PBE+D3(BJ) gives Sb2Se3 in Pnma a volume per atom of 26.4 Å³/atom. As measured, it has a volume of 26.92 Å³/atom (diffraction).
PET-OMAD-S (machine-learned potential) gives ZrWC₂ in P6̄m2 a volume per atom of 11.6 Å³/atom.
CHGNet 0.3.0 (machine-learned potential) gives rutile-type silicon dioxide a volume per atom of 8.0 Å³/atom. In the lab, SiO2 (P42/mnm) shows a volume of 7.75 Å³/atom (diffraction).
SevenNet-l3i5 (machine-learned potential) predicts that WMo₂Ge₄Si₂ in C2/m has a volume per atom of 14.9 Å³/atom.
PET-OMat-S+D3(BJ) (machine-learned potential) predicts that ordered AgAl₀.₅In₀.₅Cl₄ in P1̄ has a volume per atom of 23.9 Å³/atom.
PET-MAD-S 1.6+D3(BJ) (machine-learned potential) gives Bi₂TeSe₂ in C2/m a volume per atom of 30.7 Å³/atom. Experiment gives Bi2TeSe2 (R-3m) a volume of 29.43 Å³/atom (diffraction).
PET-OMAD-S (machine-learned potential) predicts that ordered In₀.₃Ga₀.₃Al₀.₄Sb in Pm has a volume per atom of 30.5 Å³/atom.
PBE predicts that tetragonal diplatinum silicide has a volume per atom of 15.8 Å³/atom. Experimentally, it has a volume of 15.49 Å³/atom (diffraction).
PBEsol gives In₅N₂As₃ in R3m a volume per atom of 22.6 Å³/atom.
PBEsol predicts that ordered InGa₀.₅Al₀.₅O₃ in R3 has a volume per atom of 10.6 Å³/atom.
PBE gives ordered In₀.₁₂₅Ga₀.₁₂₅Sc₀.₇₅N in Fmm2 a volume per atom of 13.5 Å³/atom.
r²SCAN predicts that ordered Al₀.₂₅Ga₀.₇₅Sb in P4̄3m has a volume per atom of 28.9 Å³/atom.
PBEsol predicts that AgAlO2 in Pna21 has a volume per atom of 12.6 Å³/atom. As measured, it has a volume of 12.73 Å³/atom (diffraction).
PET-OMAD-S (machine-learned potential) predicts that B₂PN in P4̄m2 has a volume per atom of 8.6 Å³/atom.
PBE gives ZrMoN₂ in P6̄m2 a volume per atom of 11.0 Å³/atom.
r2SCAN+D3(BJ)-ATM gives NbBr₄ (niobium tetrabromide) in C2/m a volume per atom of 29.3 Å³/atom. As measured, it has a volume of 28.93 Å³/atom (298 K, diffraction).
PET-OMat-S (machine-learned potential) predicts that PbSnSSe in R3m has a volume per atom of 27.5 Å³/atom.
PBEsol gives CdHfRe₂Fe₂ in Pm a volume per atom of 15.0 Å³/atom.
MACE-MPA-0 (machine-learned potential) gives CsRbLi₄I₆ in C2/m a volume per atom of 37.6 Å³/atom.
PET-OMat-S+D3(BJ) (machine-learned potential) gives CsCaBrCl₂ in P4/mmm a volume per atom of 33.2 Å³/atom.
SevenNet-l3i5 (machine-learned potential) predicts that Fe₂PtPd in Pmmm has a volume per atom of 14.2 Å³/atom.
MACE-MPA-0 (machine-learned potential) gives Al₂ZrO₅ in Cmcm a volume per atom of 11.6 Å³/atom.
PBE gives Mo₆AlPt in Pm3̄ a volume per atom of 15.5 Å³/atom.
PBE predicts that ordered In₀.₅Al₀.₅N in Pm has a volume per atom of 13.2 Å³/atom.